formula  space group  case  functional  remark  result  experiment
Pb2Mg6Se4Te3S  #42  -  DFT (PBEsol)  -  electron band mass 0.33 m_0  -
Cu2TlIn5P4S4  #121  -  DFT (PBEsol)  -  volume 23 Å³/atom  -
Fe2InSi  P4/mmm  spins alternating (110) planes  DFT (PBEsol)  -  max. atomic spin moment m_s 0.000 μ_B; total energy with respect to the ferromagnetically initialised solution 16.64 meV per Fe atom  -
Ni4BSi  #123  -  r2SCAN meta-GGA  -  formation energy -0.3 eV per atom  -
ReMoPAs3  Cm  -  r2SCAN meta-GGA  -  ⟨d⟩ from the Re site to its 8 NNs 2.611 Å  -
wolframite InTaO4  -  -1% biaxial strain parallel to (010)  r2SCAN meta-GGA  -  length of lattice vector a 4.800 Å; b lattice parameter 5.873 Å; cell parameter along the c axis 5.127 Å; calculated density 8.269 g/cc; ⟨d_NN⟩ 1.962 Å; minimum first-shell distance around In 2.125 Å  InTaO4 (wolframite, P2/c): a = 4.826, b = 5.775, c = 5.155 Å (powder XRD, on the paper's own axes)
Pt4Cu2InGa  P4/mmm  -  BEEF-vdW  -  formation energy -0.3 eV per atom  -
Fe3Ni2  #123  -  PBEsol+DMFT  -  largest persistent d-electron local moment in the paramagnet 2.032 μ_B; highest instantaneous on-site magnetic moment of the d electrons 2.482 μ_B  -
ordered Cs0.75Rb0.25Br  #229  in the Cs3RbCl4 lattice  DFT (PBEsol)  -  static relative permittivity 6  -
BSe  #166  -  r2SCAN+rVV10  -  formation energy -0.2 eV per atom  -
TiCo4Ir3  #139  at a pressure of 9 GPa  mBEEF  doubtful: it relaxed to a cell whose proportions differ from the given one's by over 8%  volume 12 Å³/atom  -
Li9NTe3  #221  -  LAK  -  volume 18 Å³/atom  -
orthorhombic ZnGeN2  -  ε_[100] = +2.25%, uniaxial  DFT (PBEsol)  -  directional harmonic mean hole mass ⟨1/m_h*⟩⁻¹ 0.514 m_0; energy difference ΔE with respect to the unstrained lattice 4.438 meV/atom; σ_uniaxial (tensile > 0) 5.891 GPa  -
C10H20MgO12  #2  -  rVV10  -  theoretical energy band gap 3.0 eV  -
SnSe  I4/mmm  -  rev-vdW-DF2  doubtful  real refractive index (589 nm) 4.809  SnSe (Pnma): refractive index 3.595 (extrapolated to infinite wavelength)
NaHSe  #40  -  M06-HF  -  50th-percentile optical transition energy 12.80 eV  -